Calculated properties

formula; symmetry; case; functional; polycrystalline longitudinal elastic wave velocity vl [km s⁻¹]; vt (polycrystal) [km s⁻¹]; Debye temperature (elastic) [K]; expt.
HgSe; F-43m; on the lattice of HgS; GGA-PBE; 3.217; 0.941; 106.4; unstrained HgSe (F-43m): Debye temperature = 151 K (from elastic constants, 10 MHz pulse-echo elastic constants)
SnS; Fm-3m; on the lattice of SnSe; MACE-MPA-0 (machine-learned potential); 3.765; 2.159; 236.2; "unstrained SnS (Pnma): longitudinal speed of sound = 3715 m/s (ultrasonic pulse echo), transverse speed of sound = 1.701 km/s (ultrasonic pulse echo); unstrained SnS (orthorhombic, Pnma): Debye temperature = 270 K (80 K)"